First-principles data

When Zr2Ge (P4/nmm, No. 129) is calculated with PET-MAD-S 1.6 (machine-learned potential), the lowest zone-centre optic mode frequency (negative when imaginary) is 96.05 cm-1.

We ran HSE06+D3(BJ) on TaPt3Se8 (C2/m, No. 12) (-0.8% strain applied along the [001] axis) and found that its DOS within ~0.4 eV of E_F is 0.224 states/eV per atom, its strain energy per atom is 0.436 meV per atom and its stress along the uniaxial loading direction (positive for tension) is -0.866 GPa.

When La3Se4 (R-3m, No. 166) is calculated with r²SCAN+rVV10, the DOS within ~0.2 eV of E_F is 0.320 states/eV per atom, the Hill shear modulus is 13.54 GPa, the VRH Young's modulus is 35.76 GPa, the elastic tensor component C11 is 76.63 GPa, the elastic tensor component C12 is 26.35 GPa and the elastic tensor component C13 is 19.27 GPa.

When MnNiGa4 (P4/mmm, No. 123) is calculated with PET-OMat-S (machine-learned potential), the volume per atom is 14.9 Å^3/atom.

When PbTiGeO5 (C2/c) (at 16 GPa) is calculated with DFT-r2SCAN, the lattice parameter a is 6.526 Å, the unit cell dimension b is 8.894 Å, the lattice constant c is 6.964 Å, the ρ_calc is 7.209 g/cc, the mean nearest-neighbor separation is 1.841 Å and the d_max from O to its first coordination shell is 1.980 Å.

We ran DFT-HSE06 on TiRuNiSi3 (R3m) (remark: doubtful: it includes the strain energy of another functional's geometry) and found that its ΔE_f is -0.52 eV per atom.

When Pt2Ni3Pb4 (P3m1, No. 156) (at 3 GPa) is calculated with HSEsol, the DOS within ~0.2 eV of E_F is 0.348 states/eV per atom.

We ran r²SCAN+D3(BJ) on C14H14Cl2N2OZn (P-1) (remark: doubtful: the cell isn't fully relaxed) and found that its volume per atom is 10.6 Å^3/atom. Experimentally, C14H14Cl2N2OZn (P-1) has a volume of 11.29 Å³/atom (293 K, diffraction).

We ran HSE06+BSE on FrAgSnCl2F4 (C2, No. 5) (-0.8% (001) biaxial strain) and found that its E_b^exc of the direct-exciton ground state is 1.989 eV.

When Ti2TaMoC3 (P1, No. 1) is calculated with r²SCAN+D3(BJ)-ATM, the DOS within ~0.4 eV of E_F is 0.391 states/eV per atom.

We ran LDA (VWN) on IrMn (P4/mmm, No. 123) (biaxially strained by +1.5% in the (001) plane, cell otherwise fixed) and found that its net magnetization is 0.00 μB/atom.

We ran DFT-r2SCAN on Ag2InSbSe4 (Fmm2) and found that its relative energy vs. I-4 ordering is -20.52 meV per atom.

When ordered W0.5Mo0.5S2 (P-6m2, No. 187) is calculated with r²SCAN+D3(BJ), the theoretical band-gap energy is 0.98 eV. Measurements on W0.5Mo0.5S2 (alloy, P63/mmc) find a band gap of 1.4 eV (photoluminescence at ambient conditions).

When C4H4TlI3N2 (P-1, No. 2) is calculated with r²SCAN+rVV10 (remark: doubtful), the m_e* is 1.75 m_e.

When TmZnSn (P63/mmc, No. 194) (with the lattice vectors of TmZnAl) is calculated with DFT-PBEsol, the DOS within ~0.2 eV of E_F is 2.825 states/eV per atom, the spin polarization near E_F is -89.42 % and the largest local spin magnetic moment μ_spin is 1.300 μ_B.

When ordered RuSi0.75Ge0.25 (R3, No. 146) (-1.2% strain applied along the [1-100] axis) is calculated with DFT-PBEsol (remark: doubtful: the gap is so narrow that the bands may be crossed or inverted), the theoretical direct band gap is 0.276 eV.